Computed values

1. PbCaRu2O6 [I-42m]: DFT-PBE average volume per atom 12.2 Å^3/atom
2. B1 TiC: AM05 average volume per atom 9.9 Å^3/atom [experiment: volume 10.13 Å³/atom (diffraction)]
3. trigonal Cd$_3$Be$_3$SSe$_5$ [#156]: MACE-MPA-0+D3(BJ) (machine-learned potential) average volume per atom 21.8 Å^3/atom
4. ZrPtGe [F-43m]: PET-MAD-S 1.6+D3(BJ) (machine-learned potential) average volume per atom 19.3 Å^3/atom [experiment: ZrPtGe (Pnma): volume 16.91 Å³/atom (295 K, diffraction)]
5. tetragonal B$_3$P$_2$As [#119], -1% uniaxial strain along [100]: MACE-MPA-0+D3(BJ) (machine-learned potential) average volume per atom 12.0 Å^3/atom
6. rhombohedral In$_2$Ga$_3$NAs$_4$ [#160]: DFT-PBE average volume per atom 23.8 Å^3/atom
7. rhombohedral Pb$_2$SSe [#166]: MACE-MPA-0 (machine-learned potential) average volume per atom 28.7 Å^3/atom
8. trigonal GaAlP$_2$ [#156], +1.6% uniaxial strain along [0001]: DFT-PBE average volume per atom 21.0 Å^3/atom
9. tetragonal Hf$_2$CS$_2$ [#139]: PBE+D3(BJ) average volume per atom 19.7 Å^3/atom
10. γ-CaSO$_4$ [#180]: DFT (LDA) average volume per atom 13.9 Å^3/atom [experiment: volume 14.73 Å³/atom (diffraction)]
11. ZrO2 [P42/nmc]: PET-OMat-S (machine-learned potential) average volume per atom 11.6 Å^3/atom [experiment: volume 11.16 Å³/atom (diffraction)]
12. Mn2O3 [R-3c], no spin: DFT-PBEsol average volume per atom 8.4 Å^3/atom [experiment: Mn2O3 (Ia-3): volume 10.44 Å³/atom (diffraction)]
13. SnGe3 [P63mc], -1.5% uniaxial strain along [0001]: GFN1-xTB (tight binding) average volume per atom 26.0 Å^3/atom
14. EuCo2NiSn2 [P-62m]: PBE+U average volume per atom 18.2 Å^3/atom
15. rock-salt HgTe [Fm-3m]: DFT-r2SCAN average volume per atom 28.3 Å^3/atom [experiment: HgTe (F-43m): volume 33.50 Å³/atom (diffraction)]
16. tetragonal WHfO$_4$ [#113]: DFT-PBE average volume per atom 12.2 Å^3/atom